1. cubic Sc2O3 (Ia-3), on the r2SCAN structure: PBE0 calculated least direct gap 6.45 eV; vs experimental value: band gap 6.3 eV
2. chalcopyrite CuGaS₂: PBEsol calculated least direct gap 0.80 eV; vs experimental value: band gap 2.4 eV (chalcopyrite, 300 K)
3. pyrite-type PtSb₂: HSE06, corrected for spin-orbit coupling calculated least direct gap 0.38 eV; vs experimental value: smallest direct gap 0.4 eV
4. lead bismuth vanadium oxide Pb₃BiV₃O₁₂ (Cc): revPBE+D3 calculated least direct gap 2.71 eV
5. NaCl-type KI, geometry: r2SCAN-rVV10: GLLB-SC calculated least direct gap 7.35 eV; vs experimental value: band gap 6.0 eV (rocksalt)
6. yttrium scandium aluminum oxide Y₃Sc₂Al₃O₁₂ (Ia3̄d), r²SCAN-relaxed geometry: DD-RSH-CAM with spin-orbit coupling calculated least direct gap 7.73 eV; vs experimental value: band gap 6.0 eV (garnet, 298 K)
7. BaAl4Se7 (Pc): rev-vdW-DF2 calculated least direct gap 2.44 eV
8. cubic perovskite BaZrO₃, r²SCAN-relaxed geometry: G0W0 from r²SCAN, plus r²SCAN's shift by spin-orbit coupling calculated least direct gap 5.41 eV; vs experimental value: smallest direct gap 5.3 eV (cubic perovskite, Gamma-Gamma)
9. niobium bromide NbBr₅ (P1̄), geometry: r2SCAN-rVV10: r²SCAN0 calculated least direct gap 3.40 eV
10. Li₂WO₃(TeO₃) (P2₁/c): rev-vdW-DF2 calculated least direct gap 3.46 eV
11. AsI₃ (R3̄), geometry: r2SCAN-rVV10: QSGW calculated least direct gap 3.53 eV
12. rubidium gold iodide RbAuI₃ (C2/m): r²SCAN calculated least direct gap 0.80 eV
13. BiCuOSe (P4/nmm): optB86b-vdW calculated least direct gap 0.39 eV
14. magnesium niobium oxide MgNb₂O₆ (Pbcn): r²SCANh calculated least direct gap 5.02 eV; vs experimental value: optical gap 4.2 eV (single crystal, 15 K, optical absorption edge)
15. Rb₃Sb₂Br₉ (P3̄m1), geometry: r2SCAN-rVV10: G0W0 from r²SCAN, plus r²SCAN's shift by spin-orbit coupling calculated least direct gap 3.04 eV; vs experimental value: optical gap 2.48 eV (at an unstated temperature)
16. NiSO₄ (Cmcm): vdW-DF2 calculated least direct gap 1.59 eV
17. cubic BAs (F4̄3m), r²SCAN-relaxed geometry: G0W0 from PBE calculated least direct gap 4.16 eV; vs experimental value: smallest direct gap 4.12 eV (zinc blende, 300 K, spectroscopic ellipsometry)
18. rock-salt BaSe (Fm-3m): r²SCAN+D3 calculated least direct gap 2.56 eV; vs experimental value: smallest direct gap 3.66 eV (NaCl type, single crystal, 2 K, direct gap at X point)
19. CdSnP₂ chalcopyrite, geometry: r2SCAN-rVV10: G0W0 from r²SCAN calculated least direct gap 1.17 eV; vs experimental value: band gap 1.17 eV (chalcopyrite, 298 K, direct)
20. Bi2Mo3O12 (P21/c), on the r2SCAN structure: LAK (remark: it relaxed far from the starting structure) calculated least direct gap 3.02 eV; vs experimental value: band gap 2.88 eV
21. Li₃NiCoMnO₆ (C2): HSE06+D3 calculated least direct gap 3.60 eV
22. monoclinic NaSbS₂, r²SCAN-relaxed geometry: G0W0 from r²SCAN calculated least direct gap 1.99 eV; vs experimental value: NaSbS2 (alloy, Fm-3m): smallest direct gap 2.0 eV (film, optical absorption)
23. KAl₃(SO₄)₂(OH)₆ (R3̄m): HSE06 calculated least direct gap 8.20 eV
24. rubidium copper vanadium sulfide RbCu₂VS₄ (Ama2): MS2 calculated least direct gap 1.46 eV; vs experimental value: band gap 1.45 eV (optical measurement)
25. o-LuFeO₃: B3LYP calculated least direct gap 3.57 eV; vs experimental value: optical gap 2.06 eV (orthorhombic perovskite, powder, UV-visible absorbance)
26. YCd₄O(BO₃)₃ (Cm): MS2 calculated least direct gap 2.43 eV
27. O3-LiVO₂: HSE06 calculated least direct gap 3.04 eV
28. KBH4 (P42/nmc): rev-vdW-DF2 calculated least direct gap 5.96 eV
29. CsSbSe₂ (P2₁/c): HSE06 calculated least direct gap 2.14 eV
30. ferroelectric LiTaO₃: r²SCAN0 calculated least direct gap 6.63 eV; vs experimental value: smallest direct gap 4.9 eV (298 K)
31. cubic La₂O₃ (Ia3̄): r²SCAN+D3 calculated least direct gap 4.06 eV; vs experimental value: La2O3 (C-form, Ia-3): optical gap 5.6 eV (film, onset of strong absorption, UV absorption edge)
32. alabandite (MnS): PBE0 calculated least direct gap 4.27 eV